According to GGA-PBE, monoclinic Ag₂CoO₄Sn in C2/m, No. 12 (spins alternating (110) planes) has a calculated density of 6.828 g/cm3 and a mean nearest-neighbor separation of 2.100 Å.

According to GGA-PBE, Pt3Cd4 in C2/m has a calculated density of 11.66 g/cm3, a mean nearest-neighbor separation of 2.748 Å, an a of 12.55 Å, a unit-cell parameter b of 4.472 Å, a c-axis length of 5.559 Å and an angle β between the conventional lattice vectors a and c of 109.1 deg.

According to PBE+D3(BJ), TaSn2Se6 in P-3m1 has a calculated density of 6.856 g/cm3, a mean nearest-neighbor separation of 2.676 Å, an a of 3.705 Å, a c-axis length of 18.18 Å and an avg. NN distance at the Ta site (6 neighbors) of 2.644 Å.

According to GGA-PBEsol, trigonal HgSSeZn in P3m1, No. 156 has a calculated density of 6.569 g/cm3, a mean nearest-neighbor separation of 2.455 Å, an a of 4.024 Å and an avg. NN distance at the Hg site (4 neighbors) of 2.603 Å.

According to GGA-PBE, orthorhombic CaHf₂O₆Sn in Amm2, No. 38 has a calculated density of 7.041 g/cm3, a mean nearest-neighbor separation of 2.071 Å, an a of 8.204 Å, a unit-cell parameter b of 5.824 Å, a c-axis length of 6.039 Å and an avg. NN distance at the Ca site (5 neighbors) of 2.489 Å.

At the GGA-PBEsol level, tetragonal Ca₂O₆PbRu in P4/mmm, No. 123 shows a calculated density of 6.023 g/cm3, a mean nearest-neighbor separation of 2.131 Å, an a of 4.036 Å, a c-axis length of 8.199 Å and an avg. NN distance at the Ca site (12 neighbors) of 2.872 Å.

According to DFT-LDA, trigonal Nb₂W in P-3m1, No. 164 has a calculated density of 12.46 g/cm3, a mean nearest-neighbor separation of 2.766 Å, an a of 4.534 Å, a c-axis length of 2.766 Å and an avg. NN distance at the Nb site (8 neighbors) of 2.772 Å.

According to GGA-PBE, cubic perovskite NbO₃Sr (+2.4% biaxial strain in the (001) plane) has a calculated density of 5.474 g/cm3, a mean nearest-neighbor separation of 2.211 Å, a shortest Sr–X distance (X in the first shell) of 2.888 Å, a longest center-to-vertex distance in the Sr coordination polyhedron of 2.941 Å and a perpendicular strain ε_⊥ along the (001) normal of -1.355 %.

At the PBE+D3(BJ) level, hexagonal In₂O₆SiZn in P-6m2, No. 187 shows a calculated density of 5.923 g/cm3, a mean nearest-neighbor separation of 1.907 Å, an a of 3.350 Å, a c-axis length of 12.09 Å and an avg. NN distance at the Zn site (3 neighbors) of 1.934 Å.

At the GGA-PBEsol level, Sc4C3 in R-3m shows a calculated density of 3.272 g/cm3, a mean nearest-neighbor separation of 2.177 Å, an a of 3.729 Å, a c-axis length of 27.29 Å and an avg. NN distance at the Sc site (4 neighbors) of 2.284 Å.

According to DFT-LDA, hexagonal PTa in P-62m, No. 189 has a calculated density of 10.23 g/cm3, a mean nearest-neighbor separation of 2.402 Å, an a of 6.107 Å, a c-axis length of 3.194 Å and an avg. NN distance at the P site (5 neighbors) of 2.454 Å. When PTa (NbAs type, I41md) is measured, the density is 10.9 g/cm³.

At the r²SCAN level, hexagonal Ir₅La in P6/mmm, No. 191 shows a calculated density of 17.11 g/cm3, a mean nearest-neighbor separation of 2.723 Å, an a of 5.351 Å, a c-axis length of 4.305 Å and an avg. NN distance at the La site (18 neighbors) of 3.319 Å. In experiments on Ir5La (P6/mmm), a = 5.399, c = 4.203 Å (diffraction).